Computed values

Ba₂In₂O₅ (Ima2, No. 46)
functional: r2SCAN meta-GGA
volume: 17.0 Å³ per atom
measured: volume 16.97 Å³/atom (diffraction)

Pd5GaP (P4/mmm), (101) surface, ending in Pd over Pd and Pd
functional: r2SCAN meta-GGA
WF: 4.39 eV

Bi8Se3 (R-3m), (10-11) surface, ending in Bi over Bi and Se
functional: r²SCAN+rVV10
surface formation energy: 0.69 J/m²

zinc-blende ZnSe, Li_Zn–V_Se complex
functional: HSE06 hybrid DFT
remark: shallow levels aren't counted
most positive stable charge state: 1 e
q_min (most negative stable charge): -1 e

Ag3Cu3P2S8 (P1), Cl on S's site, site 1a at 0.4 0.5 0.78
functional: r²SCAN with HSE06 band edges
PL FWHM (300 K, hole capture, initial charge -1): 0.30 eV

Ag₂HgGeS₄ (I4̄2m, No. 121), point defect N_S, in the growth that favours it most
functional: r²SCAN with HSE06 band edges
defect formation energy at the valence band maximum (q = -1): 3.98 eV

ScMnFe(101) surface (Imma, No. 74), outermost layer Sc, subsurface Mn and, on the other side, outermost layer MnFe₂, subsurface Sc
functional: r2SCAN meta-GGA
surface energy γ̄ (mean of top and bottom surfaces): 1.76 J/m²
isotropic part of the mean tensile surface stress: -0.5 N/m

ZnPdGaO4 (C2/m), (11-1) surface, ending in Zn over PdGaO4
functional: r2SCAN meta-GGA
WF: 5.10 eV

ZrO2 (P42/nmc), interstitial Fe
functional: HSE06 hybrid DFT
remark: further charges may be stable
zero-phonon line energy E_ZPL for capture of an electron by the defect with charge +3: 3.20 eV
dFC (electron capture, initial charge state +3): 1.01 eV
⟨ħω⟩ (e⁻ capture, initial q = +3): 71 meV
lower limit on the Huang–Rhys factor for electron capture by a center of charge +3: 14.1
classical barrier for electron capture by multiphonon emission at a center of charge +3: 1.20 eV
free-to-bound emission peak (radiative electron capture, initial q = +3): 2.20 eV

SrPd₂Bi₂(100) surface (P4/nmm, No. 129), outermost layer SrPd₂Bi₂, subsurface SrPd₂Bi₂
functional: r²SCAN+rVV10
surface formation energy: 0.80 J/m²

two-layer pseudowollastonite (CaSiO3) (C2/c), (110) surface, ending in half a plane of CaO2 over O, CaSiO, O, O, CaSi and 2 O
functional: r2SCAN meta-GGA
surface formation energy: 0.96 J/m²

wurtzite BeTe, point defect Cu_Be, in the growth that favours it most
functional: r²SCAN with HSE06 band edges
remark: further charges may be stable
defect formation energy at the valence band maximum (q = 0): 0.62 eV
defect formation energy at the valence band maximum (q = -1): 1.08 eV

Ba₄LaO₅ (I4, No. 79)
functional: r2SCAN meta-GGA
volume: 20.3 Å³ per atom

fcc Sn(100) surface, outermost layer Sn, subsurface Sn
functional: r2SCAN meta-GGA
azimuthally averaged tensile surface stress: 0.8 N/m

CaRu₂Ge₂ (I4/mmm, No. 139), dilute point defect B_Ge
functional: r2SCAN meta-GGA
solution energy E_sol at solute saturation: 0.44 eV
relaxation volume ΔV_rel: -4.5 Å³ per solute atom

GeSi₂O₆ (C2/c, No. 15), point defect F_O, site 8f at 0.11 0.12 0.55
functional: r²SCAN with HSE06 band edges
trap level Et − Ev (1+/0): 3.94 eV
donor ionization energy (1+/0): 2.69 eV
acceptor ionization energy (0/1-): 4.41 eV
trap depth Ec − Et (0/1-): 2.22 eV